First-principles data

ordered Cd0.5Zn0.5S0.5Se0.5 (R3m), Al_Zn defect, 1 in 7 | PET-OMAD-S+D3(BJ) (machine-learned potential) | ΔE_sub: -0.03 eV
Zn2ScInAl2O8 (C2/m) | DFT-PBEsol | bulk modulus K: 171 GPa
PbSnSTe (R3m), neutral Sn-on-S antisite, 28-atom cell, from the pure elements | PBE+rVV10L (remark: doubtful) | energy of formation: 1.82 eV
Fe2Co3Ni3 (Pmmm), Mn_Ni defect (site 3 of 3), 16.7% Mn | DFT-PBEsol | electronic density of states near the Fermi level (within about 0.4 eV): 1.014 states/eV per atom | spin polarisation of the electronic states near the Fermi level: -40.78 % | total magnetic moment per cell: 26.21 μ_B | largest local magnetic moment (spin contribution): 2.954 μ_B
MgScB4 (Pmmm), neutral Sc_Mg defect, 24-atom cell, from the pure elements | DFT-PBE (remark: doubtful: it includes the strain energy of another functional's geometry) | energy of formation: -1.88 eV
Hf3SnS6Se2, freestanding sheet | SCAN | electron affinity: 6.06 eV
gamma-GaSe, freestanding sheet, 3 layers | PBE+D3(BJ) | ionization potential (IP): 5.32 eV [experimental value: GaSe (P-6m2): ionisation energy 5.4 eV (ultraviolet photoemission in ultrahigh vacuum)]
HfZr4TiN6 (Cm) | DFT (r2SCAN) | electronic density of states near the Fermi level (within about 0.4 eV): 0.282 states/eV per atom